First-principles data

Task: estimate the PET-OMat-S (machine-learned potential) result for intermetallic Ni₃Ag₂Cu [P3m1].
Answer: volume per atom 13.4 Å³ per atom

Task: estimate the rSCAN result for Pt₈Ge₃Si₅ [Pm] (-0.5% biaxial strain in the (001) plane).
Answer: electronic density of states near the Fermi level (within about 0.4 eV) 0.254 states/eV per atom

Task: estimate the PBE0@PBE result for Ag3AuI4 [P3m1] (-1.5% biaxial strain in the (0001) plane).
Answer: calculated band gap Eg 2.50 eV

Q: What does r²SCAN give for intermetallic CoPdCuIn [F-43m] (on the lattice of CoNiCuIn)?
A: The mean carrier speed at the Fermi energy is 6.052 10⁵ m/s and the maximum site-projected spin moment is 1.672 μ_B.

Q: What does PBE0@PBE give for SnZrSiO6 [P2]?
A: The calculated band gap Eg is 5.99 eV.

Task: estimate the PBEsol result for Mn₂OS [P2₁/m] (-2.4% biaxial strain in the (100) plane).
Answer: maximum site-projected spin moment 3.893 μ_B and mean in-plane stress (negative in compression) -4.546 GPa

Task: estimate the SevenNet-l3i5 (machine-learned potential) result for PbGe₃ (lead germanide) [P3m1] (on the lattice of SnGe3).
Answer: minimum optical phonon frequency ω_min at the Γ point (imaginary modes negative) 11.57 1/cm

Q: What does LDA give for Cd₃ZnTe₄ (cadmium zinc telluride) [Cm]?
A: The electron band mass is 0.06 mₑ.

Q: What does rev-vdW-DF2 give for Sn₄S₃Se [Imm2] (-3% uniaxial strain along [100])?
A: The maximum first-shell S–neighbour separation r_max is 2.925 angstrom and the ⟨ε⊥⟩ is 0.905 %.

Task: estimate the PBE result for paraelectric LN.
Answer: calculated smallest direct gap 2.702 eV
Experiment gives LiNbO3 (R3c) a smallest direct gap of 4.12 eV (optical absorption).

Task: estimate the PBE result for BST50 [P4/mmm].
Answer: electron band mass 0.60 mₑ

Task: estimate the PBE result for MnZn4 [Im-3m] (+1% uniaxial strain along [001]) (remark: not the ground state).
Answer: volume per atom 17.5 Å³ per atom

Task: estimate the PBEsol result for intermetallic RuAl₂ [I4/mmm] (+1% biaxial strain in the (001) plane) (remark: without LO-TO splitting).
Answer: highest optical phonon frequency at Γ 449 1/cm

Task: estimate the rigid-ion Morse (force field) result for Li₈GeO₆ [P6₃cm] (+4.5% uniaxial strain along [1-100], other dimensions held).
Answer: total energy per atom referenced to zero strain 8.399 meV per atom and tension-positive uniaxial stress 5.912 GPa

Q: What does PBEsol give for delafossite AgInO2 [R-3m]?
A: The formation energy from the elements is -1.11 eV atom⁻¹.

Q: What does PBE+D3(BJ) give for alpha-magnesium dichloride (+2.4% biaxial strain in the (0001) plane, other dimensions held)?
A: The calculated band gap Eg is 5.28 eV.
When unstrained MgCl2 (R-3m) is measured, the band gap is 7.5 eV (estimated from Cl K X-ray emission and absorption spectra).